DFT results

PBE run on NaVO2F2 [P21] finished: formation energy = -2.61 eV per atom
r²SCAN run on aluminum nitride (AlN) [P42/mnm] finished: volume = 10.8 Å³ per atom; vs expt.: AlN (P63mc): volume = 10.43 Å³/atom (diffraction)
r²SCAN run on Ta2Fe3P [P63/mmc] finished: volume = 13.0 Å³ per atom
r²SCAN+U run on Pb3Cr2(PO4)4 [P21/c] finished: formation energy = -2.34 eV per atom
PBEsol+DMFT at 600 K run on BaSrCuHgO4 [P4mm], double counting: following, kelvin: 600 finished: magnetic ions' share of the states at the poorer edge of the gap by DMFT, taken as 0 if there is no gap or a wide band sets it = 0.0 %
r²SCAN+D4 run on TaXeF7 [P21] finished: magnetic moment = 0.00 μB per atom
r²SCAN+rVV10 run on MnRuCl6 [C2/c] finished: magnetic moment = 0.38 μB per atom
r²SCAN run on Lu2IrO6 [P312] finished: formation energy = -2.41 eV per atom
r²SCAN run on CdSi4P4Cl2 [P-3m1] finished: density = 2.80 g/cm³, energy above competing phases = 28 meV/atom, cohesive energy = 3.74 eV/atom
PBE run on pentavanadium trisilicide (V5Si3) [P63/mcm] finished: formation energy = -0.53 eV per atom; vs expt.: V5Si3 (I4/mcm): formation enthalpy = -395 kJ/mol
PBEsol run on Th3NbInSn4 [Cmcm] finished: computed band gap = 0.00 eV
HSE06 run on AgRe3Se5 [P-1] finished: computed band gap = 0.73 eV
r²SCAN+rVV10 run on Co2CrAl [Fm-3m] finished: formation energy = -0.20 eV per atom
r²SCAN run on CuAu3S2 [P-1] (remark: without LO-TO splitting) finished: highest zone-center phonon = 409 cm⁻¹
r²SCAN run on hexagonal GOS finished: shear modulus = 66 GPa, Young's modulus = 167 GPa
PBE run on BaPbV2O6 [Fm-3m] finished: shear modulus = 93.7 GPa, Young's modulus = 238 GPa
r²SCAN+U+V (U and V by linear response) run on Rb2TcOF4 [Cmcm], element: Tc finished: band gap by r2SCAN+U+V = 4.11 eV
r²SCAN run on Cs2CaBr4 [Pbam] finished: electronic permittivity by r2SCAN = 2.72
r²SCAN+rVV10 run on KBaBiSnTe5 [Cmc21] finished: magnetic moment = 0.00 μB per atom
PBE run on K5UP4 [Cmc21] finished: density = 2.36 g/cm³, energy above competing phases = 220 meV/atom, cohesive energy = 2.72 eV/atom, states at Fermi level = 0.55 per eV per atom
r²SCAN run on MnFeCo2 [P4/mmm] finished: density = 8.27 g/cm³, cohesive energy = 4.54 eV/atom, states at Fermi level = 0.32 per eV per atom
r²SCAN+rVV10 run on RbOsOF4 [C2/m] finished: magnetic moment = 0.00 μB per atom
r²SCAN run on Lu2HfH2O4 [P-3m1] finished: formation energy = -2.85 eV per atom
PBEsol with Hubbard-I f levels run on NaEu(CO3)2 [R-3] finished: computed gap in the Hubbard-I limit, where it is zero or a 4f level sets it = 2.4 eV